Calculated properties

## ZnAlBS4 (I-4)
DFT (r2SCAN) results
volume: 19 Å³ per atom

## Te2SeO7 (Pmn21)
HSE06+D3 results
volume: 15 Å³ per atom

## Zr₆O₂N (#58)
DFT (r2SCAN) results
volume: 16 Å³ per atom

## MgHf2 (I4/mmm)
DFT (r2SCAN) results
volume: 23 Å³ per atom

## Zn₃Se₂S (#9)
r2SCAN+rVV10 results
volume: 21 Å³ per atom

## Mg₂CdZnSe₄ (#121)
r2SCAN+rVV10 results
volume: 26 Å³ per atom

## SrGa2P2 (R-3m)
hybrid DFT (HSE06) results
volume: 22 Å³ per atom

## wurtzite CdS (#186)
r2SCAN+rVV10 results
volume: 25 Å³ per atom
experimental value: volume = 25.12 Å³/atom (diffraction)

## RbScSnO₄ (#6)
hybrid DFT (HSE06) results
volume: 17 Å³ per atom

## thiospinel CuIr₂S₄ (#227)
DFT (r2SCAN) results
volume: 17 Å³ per atom
experimental value: volume = 17.05 Å³/atom (295 K, diffraction)

## Sm2NiAs2 (P63/mmc)
DFT (r2SCAN) results
volume: 22 Å³ per atom

## μ-Nb6Fe7 (R-3m)
DFT (r2SCAN) results
volume: 14 Å³ per atom

## In₃GaTi₂O₁₀ (#4)
r2SCAN+U results
volume: 11 Å³ per atom

## alpha-Mg₂V₂O₇
hybrid DFT (HSE06) results
volume: 12 Å³ per atom
experimental value: volume = 11.74 Å³/atom (diffraction)

## Ba₂MgAg₃Bi₄ (#115)
r2SCAN+rVV10 results
volume: 29 Å³ per atom

## Ba2YTaO6 (I4/m)
DFT (r2SCAN) results
volume: 15 Å³ per atom

## SrCaFeO₃Cl (#129)
DFT (r2SCAN) results
volume: 15 Å³ per atom

## Ni5GeO4(BO3)2 (Pnma)
r2SCAN+U results
volume: 9 Å³ per atom

## orthorhombic ZnAs
r2SCAN+rVV10 results
volume: 19 Å³ per atom
experimental value: volume = 19.49 Å³/atom (300 K, diffraction)

## CaTe₃O₈ (#15)
DFT (r2SCAN) results
volume: 13 Å³ per atom
experimental value: volume = 13.37 Å³/atom (diffraction)

## Li₄Ni₃Ti₃Sb₂O₁₆ (#12)
r2SCAN+U results
volume: 11 Å³ per atom

## SrSe₃ (#7)
r2SCAN+rVV10 results
volume: 28 Å³ per atom

## NdAuGa₃ (#107)
DFT (r2SCAN) results
volume: 20 Å³ per atom

## Tb₂Rh₄In₃ (#64)
DFT (r2SCAN) results
volume: 20 Å³ per atom

## BaHfSi₃O₉ (#188)
DFT (r2SCAN) results
volume: 14 Å³ per atom
experimental value: volume = 14.20 Å³/atom (diffraction)

## chalcopyrite BeSnAs₂
r2SCAN+rVV10 results
volume: 22 Å³ per atom

## Sm₂InTe (#123)
DFT (r2SCAN) results
volume: 29 Å³ per atom

## Sc₂MgO (#194)
r2SCAN+rVV10 results
volume: 17 Å³ per atom

## Sc₂InTe (#194)
DFT (r2SCAN) results
volume: 26 Å³ per atom

## ordered Bi₂Te₁.₅S₁.₅ (#160)
vdW-DF-cx results
volume: 30 Å³ per atom

## KScSi₂O₆ (#15)
DFT (r2SCAN) results
volume: 12 Å³ per atom

## BaGeSi₃O₉ (#188)
DFT (r2SCAN) results
volume: 13 Å³ per atom